Computed values

[HSE06 hybrid DFT] KBeP (P4/nmm): calculated smallest valence-to-conduction band separation at the same k-point = 1.84 eV, crystallographic density D_x = 2.19 g/cc, signed distance to the hull of all other phases (positive above) = 83 meV per atom
[HSE06 hybrid DFT] Sr2CaPbO4 (Fmm2): calculated band gap E_g = 3.34 eV
[perturbation theory (r2SCAN)] 3R β-CuSCN (R3m), temperature: 300, bands: hse06, carriers: holes, doping: 19: high-frequency dielectric constant ε_∞ used in the AMSET calculation = 4.6
[r2SCAN meta-GGA] Li4CaSb2 (P6_3/mmc): E_form = -0.85 eV per atom
[DFT (PBEsol)] Tm4RhHg3 (P4/mmm): crystallographic density D_x = 12.94 g/cc, DOS(E_F) = 0.51 per eV per atom
[r2SCAN+rVV10] BaI2 (Fm-3m): calculated band gap E_g = 3.88 eV
[r2SCAN+rVV10] Y2Tl2N (P-3m1): volume = 21.7 A^3/atom
[r2SCAN meta-GGA] LiCa2NpO6 (P2_1/c): crystallographic density D_x = 5.44 g/cc, signed distance to the hull of all other phases (positive above) = 48 meV per atom, crystal binding energy relative to isolated atoms = 5.65 eV per atom
[r2SCAN meta-GGA] Na3TaO4 (P2/c) (remark: without LO-TO splitting): maximum zone-center phonon frequency (no LO-TO splitting) = 750 cm^-1
[r2SCAN meta-GGA] K3Ta3O6(BO3)2 (P-62m): volume = 13.1 A^3/atom [lab value: volume = 13.02 Å³/atom (diffraction)]
[r2SCAN+rVV10] SiOF2 (Pnma): crystallographic density D_x = 2.68 g/cc, signed distance to the hull of all other phases (positive above) = -17 meV per atom, crystal binding energy relative to isolated atoms = 5.65 eV per atom
[r2SCAN meta-GGA] BaGe2 (Cmcm): volume = 29.0 A^3/atom [lab value: BaGe2 (I41/amd): volume = 27.93 Å³/atom (diffraction)]
[G0W0@r2SCAN] BaSn4Ta4O15 (Cm), gap: G0W0, wavelength: 285, thickness: 500: calculated G0W0 band gap to which the spectrum is shifted = 3.81 eV, calculated G0W0 band gap = 3.81 eV
[r2SCAN meta-GGA] ordered ZnTe0.25S0.75 (I-42m), NSP calculation: E_form = -0.84 eV per atom
[r2SCAN+rVV10] YTe5 (Cmcm): plasma frequency averaged over directions in the layer plane = 6.96 eV
[r2SCAN+rVV10] PbZrS3 (Pnma): volume = 23.2 A^3/atom [lab value: volume = 23.63 Å³/atom (diffraction)]
[r2SCAN+rVV10] wurtz-stannite Cu2CdSiSe4: static relative permittivity = 10.5
[DFT (PBEsol)] CaMg7B2 (P3m1): volume = 19.5 A^3/atom
[r2SCAN meta-GGA] LiAsP2O7 (P2_1/c): total magnetic moment per atom = 0.00 μB/atom
[r2SCAN meta-GGA] NaMgHgBi (F-43m): signed distance to the hull of all other phases (positive above) = 72 meV per atom
[r2SCAN meta-GGA] GdMnNiB6 (Imm2): E_form = -0.47 eV per atom
[r2SCAN+rVV10] Cs2SnO3 (Cmcm): E_form = -1.83 eV per atom
[r2SCAN meta-GGA] phenakite-type Li2SeO4: volume = 12.5 A^3/atom [lab value: volume = 12.41 Å³/atom (diffraction)]
[HSE06 hybrid DFT] Ba(BH4)Br (R3m): calculated smallest valence-to-conduction band separation at the same k-point = 6.35 eV